formula & symmetry & case & lab value & method & remark & result \\
\hline
NbVC & Cmmm & - & - & HISS & - & electronic density of states near the Fermi level (within about 0.2 eV) 0.383 states/eV per atom \\
TaNb & Fd-3m & - & - & PET-OMat-S (machine-learned potential) & - & lowest optical phonon frequency at Γ (imaginary shown as negative) 122.8 cm-1 \\
InGaBAlAs4 & Pm & on the lattice of InGaBAlP4 & - & r2SCAN meta-GGA & - & mean distance to the closest neighbouring atom 2.219 Å; average first-shell bond length around the As site 2.283 Å \\
Sc2InSb & R-3m & - & - & HSE06 hybrid DFT & - & calculated energy band gap 0.00 eV \\
scheelite-type BaMoO4 & I41/a & +0.8% uniaxial strain along [100] & unstrained BaMoO4 (scheelite, I41/a): optical gap 4.47 eV (powder, ball-milled 30 min at 850 rpm, crystallite size 27 nm, UV-Vis absorption) & HSE06 hybrid DFT & - & calculated energy band gap 5.58 eV \\
Sc2IrAg & P4/mmm & - & - & MACE-MPA-0 (machine-learned potential) & - & shear modulus (VRH average) 41.65 GPa; Hill-averaged Young's modulus 110.3 GPa; C11 141.7 GPa; C12 83.12 GPa; C13 87.31 GPa; C33 144.0 GPa \\
NbMo2Al & Ama2 & - & - & PET-MAD-S 1.6 (machine-learned potential) & - & lowest optical phonon frequency at Γ (imaginary shown as negative) 150.9 cm-1 \\
Si3GeC6 & Cm & (100) in-plane biaxial strain of +0.75% & - & r2SCAN meta-GGA & - & lowest optical phonon frequency at Γ (imaginary shown as negative) 168.6 cm-1 \\
MgCN2 & R-3m & at 8 GPa & - & DFT-LDA & - & atomic volume 9.9 A^3/atom \\
TiIrRh2 & P4/mmm & - & - & BLYP & - & electronic density of states near the Fermi level (within about 0.4 eV) 0.839 states/eV per atom \\
HfZrVN2 & R3m & - & - & r2SCAN meta-GGA & - & basal-plane ρe-ph at 300 K 57.88 micro-ohm cm; c-axis ρe-ph at 300 K 23.14 micro-ohm cm; total EPC strength λ 0.620; mean free path le of conduction electrons at 300 K 3.639 nm \\
2H-WS2 & - & -1.5% uniaxial strain parallel to [1-100] & WS2 (P63/mmc): smallest direct gap 1.97 eV (roughly, as the A exciton's energy, at an unstated temperature, by spectroscopic ellipsometry, on exfoliated multilayer flakes) & GFN1-xTB (tight binding) & doubtful: it relaxed to a cell whose proportions differ from the given one's by over 8% & calculated minimum direct energy gap 2.169 eV \\
rock-salt GaTe & - & -1% uniaxial strain parallel to [111] & - & r2SCAN meta-GGA & - & lowest optical phonon frequency at Γ (imaginary shown as negative) 70.64 cm-1 \\
Zr3Bi & P63/mmc & - & - & HSE06 hybrid DFT & - & atomic volume 22.7 A^3/atom \\
ZnCN2 & R-3m & - & - & vdW-DF3-opt1 & doubtful & harmonic mean of the directional hole effective masses 0.868 m_e \\
SnGe3S8 & P1 & - & - & PET-MAD-S 1.6 (machine-learned potential) & - & shear modulus (VRH average) 9.72 GPa; Hill-averaged Young's modulus 25.09 GPa; highest zone-center phonon frequency of the computed cell 431.6 cm-1; energy relative to the composition-weighted average of SnS2 and GeS2 in their P21 forms -4.732 meV/atom; νH 0.291; polycrystalline longitudinal sound velocity 3.251 km s⁻¹ \\